First-principles data

Q: What does LDA give for MgHgZnS3 in Pmm2?
A: The harmonic average of the effective mass of holes over crystal directions is 0.370 m_0.

Q: What does HSE06 give for chalcopyrite silver aluminium diselenide in I-42d (-1% uniaxial strain parallel to [001])?
A: The calculated energy gap is 2.33 eV.
In the lab, unstrained AgAlSe2 (I-42d) shows a band gap of 2.55 eV.

Q: What does DD-r²SCANH+SOC give for yttrium monoaluminate in Imma?
A: The calculated energy gap is 7.21 eV.

Q: What does SCAN+rVV10 give for metallic silver in Fm-3m (+3% biaxial strain parallel to (111), zero out-of-plane strain)?
A: The calculated energy gap is 0.00 eV.
Experimentally, unstrained Ag (Fm-3m) has a band gap of 0 eV (a metal, no gap).

Task: estimate the LDA result for dolomite (CaMgC2O6) (+0.5% uniaxial strain parallel to [0001]).
Answer: strain energy 0.069 meV atom⁻¹ and uniaxial normal stress (compression negative) 0.427 GPa

Q: What does HSE06+D3 give for cyclohexasulfur (elemental sulfur) (external pressure of 0.5 GPa)?
A: The lattice parameter a is 10.76 Å, the lattice parameter c is 4.367 Å, the ρ is 2.188 g/cm^3, the average nearest-neighbor distance is 2.043 Å, the distance from sulfur to the closest atom in its first coordination shell is 2.043 Å and the longest S–neighbour distance in the first coordination sphere is 2.043 Å.
Experiment gives S (epsilon rhombohedral (S6 rings), R-3) at ambient pressure a density of 2.14 g/cm³. Experiment gives S (rhombohedral, R-3) at ambient pressure a = 10.9, c = 4.27 Å.

Task: estimate the r2SCAN result for Li3MoO3F3 in R3 ((0001) biaxial strain, ε = +1%).
Answer: V/N 10.3 Å^3/atom

Q: What does HSE06 give for chalcopyrite copper aluminium ditelluride (external pressure of 0.5 GPa)?
A: The calculated direct gap E_g,dir is 2.271 eV.
Experiment gives CuAlTe2 (I-42d) at ambient pressure a band gap of 2.06 eV.

Task: estimate the HSE06 result for LaZrCo2 in P4/mmm.
Answer: lowest zone-center optical phonon frequency (negative if imaginary) 66.41 cm^-1

Task: estimate the HSE06 result for Mo2RhIr in Pmmm (remark: doubtful: it includes the strain energy of another functional's geometry).
Answer: formation energy from the elements -0.29 eV per atom

Q: What does HSE06 give for manganese gallium nitride in P4/mmm (remark: not the ground state)?
A: The V/N is 13.9 Å^3/atom.
Measurements on Mn3GaN (Pm-3m) find a volume of 11.85 Å³/atom (diffraction).

Task: estimate the r2SCAN result for Hg2Cd4TeSSe4 in Cm.
Answer: formation energy from the elements -0.56 eV per atom

Task: estimate the SevenNet-0+D3(BJ) (machine-learned potential) result for Rb2KTlI4 in P2/m.
Answer: lowest zone-center optical phonon frequency (negative if imaginary) 10.59 cm^-1

Q: What does DSH give for CsNaOsO4 in I-4 ((100) biaxial strain, ε = -1%)?
A: The calculated direct gap E_g,dir is 5.148 eV.

Task: estimate the PET-OMAD-S (machine-learned potential) result for LiTiRhGe in F-43m.
Answer: lowest zone-center optical phonon frequency (negative if imaginary) 193.2 cm^-1, κ_l,avg (300 K) 13.67 W/m·K and κ_l,avg (300 K, no isotope scattering) 14.17 W/m·K

Task: estimate the HSE06 result for ZrIr2Zn in P4/mmm (+1.5% biaxial strain in the (110) plane, other dimensions held).
Answer: density of states within about 0.2 eV of the Fermi energy 0.174 states/eV per atom, average Fermi velocity 5.499 10⁵ m/s, strain energy 11.08 meV atom⁻¹ and mean in-plane stress σ_∥ (positive = tensile) 7.306 GPa